Computed values

| formula | symmetry | system | method | result | experiment |
|---|---|---|---|---|---|
| LaNiSb2 | P4/nmm | +0.5% biaxial strain in the (110) plane | SevenNet-0 (machine-learned potential) | energy relative to the unstrained structure 0.381 meV per atom; direction-averaged in-plane stress σip (positive for tension) 0.497 GPa | - |
| LiRuO3 | P21/m | - | PBEsol | cell volume per atom 11.6 Å³/atom | - |
| Ga5AlP4As2 | P3m1 | -2% strain applied along the [11-20] axis | HSE06 | frequency of the lowest Γ-point optical mode (negative values denote imaginary frequencies) 44.65 cm^-1 | - |
| Sc2Te2O6ClF | Pm | - | r²SCAN | cell volume per atom 17.5 Å³/atom | - |
| ordered ZnS0.5Te0.5 | P3m1 | +2.4% isotropic strain within the (11-20) plane | HSE06 | calculated minimum direct band gap 0.881 eV; energy relative to the unstrained structure 9.409 meV per atom; direction-averaged in-plane stress σip (positive for tension) 2.535 GPa | - |
| TaNi | P4/nmm | - | PET-OMat-S (machine-learned potential) | cell volume per atom 14.5 Å³/atom | - |
| ilmenite-type MgSiO3 | - | - | r²SCAN | GH 136.7 GPa; Hill Young's modulus EH 338.5 GPa; second-order elastic constant C11 470.0 GPa; second-order elastic constant C12 153.7 GPa; second-order elastic constant C13 83.60 GPa; second-order elastic constant C33 382.9 GPa | shear modulus 132 GPa (ilmenite structure, 298 K, isotropic average), C11 472 GPa (ilmenite, single crystal), C12 168 GPa (ilmenite structure, 298 K), C13 70 GPa (ilmenite, single crystal), C33 368 GPa (single crystal, Brillouin spectroscopy at room conditions); MgSiO3 (phase not stated): Young's modulus 90 GPa (ceramic) |
| PdPtNiSi3 | R3m | - | r²SCAN | electronic density of states near the Fermi level (within about 0.2 eV) 0.333 states/eV per atom | - |
| Sr3Al2As3P | C2 | uniaxial strain ∥ [100]: +2.4%, transverse dimensions constant | HSE06 | calculated minimum direct band gap 1.857 eV; energy relative to the unstrained structure 4.147 meV per atom; stress along the uniaxial loading direction (positive for tension) 2.004 GPa | - |
| Hf2Ta2CN3 | Cmmm | at the lattice parameters of Hf2Zr2CN3 | r²SCAN | electronic density of states near the Fermi level (within about 0.2 eV) 0.287 states/eV per atom | - |
| RaSrPd2O6 | P3m1 | - | TM | cell volume per atom 14.7 Å³/atom | - |
| ordered Mg0.5Zn0.5O | P63mc | external pressure of 6 GPa | PET-MAD-S 1.6 (machine-learned potential) | cell volume per atom 11.3 Å³/atom | - |
| Nb3Au | P4/mmm | - | r²SCAN | second-order elastic constant C13 144.8 GPa; second-order elastic constant C33 240.5 GPa; second-order elastic constant C44 44.90 GPa; Poisson's ratio from the Hill-averaged bulk and shear moduli 0.374; longitudinal sound velocity vl (polycrystalline) 4.754 km/s; aggregate shear-wave velocity VS 2.135 km/s | - |
| YAgSSe | Cmm2 | +1.5% strain applied along the [010] axis | r²SCAN | maximum first-shell bond length around silver 2.687 angstrom; average strain perpendicular to the loading direction -0.441 % | - |
| AlB2-type ZrB2 | P6/mmm | - | MS-PBEl | formation energy -1.03 eV/atom | formation enthalpy -322.59 kJ/mol (298 K) |
| NaZr2SbTe2 | R-3m | - | MACE-MPA-0 (machine-learned potential) | bulk elastic modulus 41 GPa | - |